{"formula": "AlMoNbTa", "sg": "P4mm, #99", "xc": "GGA-PBEsol", "remark": "without LO-TO splitting", "highest optical phonon frequency at Γ [cm-1]": 304}
{"formula": "SrIn2PbCl6", "sg": "R3", "case": "on the lattice of CaIn2PbCl6", "xc": "HSE06", "calculated smallest direct gap [eV]": 3.982}
{"formula": "Hg2MgSe5Zn2", "sg": "I-4m2, #119", "xc": "vdW-DF-cx", "enthalpy of formation [eV per atom]": -0.5}
{"formula": "KS2Y", "sg": "P-3m1, #164", "xc": "r²SCAN", "calculated smallest direct gap [eV]": 3.443}
{"formula": "As3In4Sb", "sg": "R3m, #160", "xc": "BLYP", "calculated band gap [eV]": 0.0}
{"formula": "Ba2ScFeO6", "sg": "Fm-3m", "xc": "LC-ωPBE", "remark": "not the ground state", "bulk elastic modulus [GPa]": 172}
{"formula": "TiV2Ga3", "sg": "Cmmm", "case": "-2.4% uniaxial strain along [010]", "xc": "r²SCAN", "longest Ga–X distance (X = first-shell neighbor) [angstrom]": 2.779, "mean transverse strain ε_trans [%]": 0.934}
{"formula": "Sr3STe2", "sg": "I4/mmm", "xc": "SCAN+rVV10", "enthalpy of formation [eV per atom]": -2.1}
{"formula": "SSe2", "sg": "C2, #5", "case": "+1% biaxial strain in the (010) plane", "xc": "r²SCAN+D3(BJ)", "remark": "doubtful: it relaxed to a cell whose proportions differ from the given one's by over 8%; without LO-TO splitting", "highest optical phonon frequency at Γ [cm-1]": 332}
{"formula": "stannite-type CZTSe", "xc": "PET-OMAD-S (machine-learned potential)", "V/N [Å3/atom]": 23, "lab value": "volume = 22.93 Å³/atom (diffraction)"}
{"formula": "NbC (niobium(IV) carbide)", "sg": "Amm2, #38", "xc": "GGA-PBEsol", "electronic density of states near the Fermi level (within about 0.4 eV) [states/eV per atom]": 0.750, "highest Γ-point phonon frequency of the simulation cell [cm-1]": 554.7}
{"formula": "BaCuGaPd", "sg": "R3m, #160", "case": "-1.5% biaxial strain in the (0001) plane", "xc": "GGA-PBEsol", "V/N [Å3/atom]": 22}